DFT results

Within PBEsol, Hf6BeSb2 (space group P-62m) is found to have a calculated E_gap of 0.0 eV.
triclinic Cs3(O2)2 (space group P-1) was studied in r²SCAN+rVV10, where its calculated E_gap equals 0.0 eV.
Within HSE06, Ca3SbAs (space group Pmmn) is found to have a calculated E_gap of 1.2 eV.
Measurements on Zr3N4 (Pnma) find a band gap of 1.8 eV (optical absorption). Within evGW0, o-trizirconium tetranitride is found to have a calculated E_gap of 2.0 eV.
Zr2TiAl (space group Fm-3m) was studied in r2SCAN, where its calculated E_gap equals 0.0 eV.
Within HSE06, rhombohedral ZnMnF6 (space group R-3) is found to have a calculated E_gap of 4.9 eV.
Within B3LYP, monoclinic Cd11In(CN2)12 (space group C2/m) is found to have a calculated E_gap of 1.2 eV.
triclinic FeV16Si7O56 (space group P-1) was studied in r2SCAN, where its calculated E_gap equals 1.0 eV.
Within G0W0 with spin-orbit coupling, orthorhombic ZnBeO2 (space group Pna21) is found to have a calculated E_gap of 5.7 eV.
Within r2SCAN, trigonal AgAsTeO6 (space group P312) is found to have a calculated E_gap of 0.9 eV.
Within GW (G0W0@r²SCAN), cubic SiAs4Te8 (space group F-43m) (start: r²SCAN) is found to have a calculated E_gap of 0.6 eV.
Within r²SCANh, cubic NaLaOsH6 (space group F-43m) is found to have a calculated E_gap of 3.6 eV.